First-principles data

monoclinic ordered GeS0.5Te0.25Se0.25 (space group Pm, #6), m/n superlattice, m = 1, n = 1 by rVV10 => theoretical density 4.633 g/cc, mean nearest-neighbor separation 2.532 angstrom, a-axis length 4.581 angstrom, b lattice parameter 3.917 angstrom, unit-cell parameter c 11.21 angstrom, β (conventional cell) 90.33 °
HfSeTe, freestanding sheet, bilayer, parallel stacking, Te over Se by LDA => density of states N(E) averaged over approximately EF ± 0.2 eV 0.213 states/eV per atom
monoclinic PbSiSnGe (space group Pm, #6), m/n superlattice, m = 1, n = 1 by PBE+D3(BJ) (remark: doubtful: it includes the strain energy of another functional's geometry) => formation energy 0.26 eV/atom
TaS2, sheet by PBEsol => density of states N(E) averaged over approximately EF ± 0.2 eV 0.722 states/eV per atom
orthorhombic In3PAs2 (space group Imm2, #44) by PBE+D3 => theoretical VBM–CBM gap 0.00 eV; vs experiment: In3PAs2 (alloy, F-43m): band gap 0.7 eV (0 K, transmission edge and photoluminescence)
SnZnSe2, freestanding sheet, double layer, interlayer rotation 180°, Se–Se eclipsed across the interface by PBE+D3(BJ) (remark: doubtful) => E_vac − E_VBM 6.15 eV
CoPdNi (space group P3m1) by WC => density of states N(E) averaged over approximately EF ± 0.4 eV 1.190 states/eV per atom, spin polarization P close to the Fermi level -64.65 %, maximum site-projected spin moment 1.841 μ_B
VSSe, freestanding sheet, bilayer, parallel stacking, Se over S by LDA (remark: doubtful) => work function φ 5.62 eV